Ge (P2_1/m) by HSE12s -> theoretical band gap 0.43 eV
Al2GaBSb4 (Pmm2) by PBEsol -> elastic Debye temperature 290.8 K
Al3PAsSb (P3m1), +0.8% biaxial strain in the (11-20) plane by PET-OMat-S (machine-learned potential) -> volume 24.9 Å³/atom
V2ZrTiSi2 (I4mm) by PBEsol -> volume 15.1 Å³/atom
Mg2CdAu3Zn2 (Immm) by r2SCAN -> density of states within about 0.2 eV of the Fermi level 0.255 states/eV per atom
CsCd4P2As (P4/mmm) by SevenNet-0+D3(BJ) (machine-learned potential) (remark: without LO-TO splitting) -> top optical phonon 255 cm-1
Nb2WTaC4 (P3m1) by AM05 (remark: doubtful: it includes the strain energy of another functional's geometry) -> energy of formation -0.20 eV/atom
ScInZn2Rh2O8 (C2/m) by PBEsol -> bulk modulus 171 GPa
InNb5 (P4/mmm), +1.2% biaxial strain in the (001) plane by PET-OMat-S (machine-learned potential) (remark: without LO-TO splitting) -> top optical phonon 208 cm-1
Ruddlesden-Popper TiSr2O4, +2.4% shear strain between [110] and [001] by r2SCAN -> mean distance to the nearest neighbour 2.109 Å, shortest distance from Sr to its first shell of neighbours 2.478 Å, longest distance from Sr to its first shell of neighbours 2.769 Å
Ba4As2HBr (R-3m), -1.5% biaxial strain in the (0001) plane by PBEsol (remark: doubtful) -> mean electronic relative permittivity 7.154, long-wavelength refractive index (mean over directions) 2.675
NbScSr2O6 (Fm-3m) by HSE06+BSE -> binding energy of the lowest direct exciton 0.521 eV, refractive index at 589 nm with excitons 2.275
InAu2LaO4 (P-3m1) by PBEsol -> bulk modulus 112 GPa
WTi (P2_1/m) by PBEsol -> phonon-limited resistivity at 300 K 21.8 μΩ cm
KCsTe (P4_2/mmc) by SG4 -> elastic constant C13 7.76 GPa, elastic constant C33 19.16 GPa, elastic constant C44 3.16 GPa, Poisson's ratio (Hill average) 0.338, longitudinal speed of sound in a polycrystal 2.344 km/s, transverse speed of sound in a polycrystal 1.158 km/s
Zn4BeMgSe2Te4 (Cm) by r2SCAN+D3(BJ)+SOC -> energy of formation -0.68 eV/atom
AlSb (P4_2/mnm) by AM05 -> volume 31.3 Å³/atom; vs measured: AlSb (F-43m): volume = 28.86 Å³/atom (diffraction)
Cd2Si2PSb3 (C2) by r2SCAN -> lowest optical phonon at the zone centre (negative if imaginary) 43.65 cm⁻¹
Pt2Ge2TeS (P21) by PBEsol (remark: doubtful: the gap is so narrow that the bands may be inverted) -> hole mass (harmonic mean over directions) 0.207 m_e
ScInRb2S4 (P-3m1) by HSE06 -> theoretical smallest direct gap 3.199 eV
InIr2Sc3 (P4/mmm) by PBEsol -> energy of formation -0.85 eV/atom
In4NSb2As (Cm) by LDA -> volume 26.6 Å³/atom
Mg2PSb3 (Cmc21) by PBEsol -> volume 30.6 Å³/atom
MgO (F-43m) by HSE06 -> theoretical band gap 5.22 eV; vs measured: MgO (rocksalt, Fm-3m): band gap = 7.5 eV (approximate value)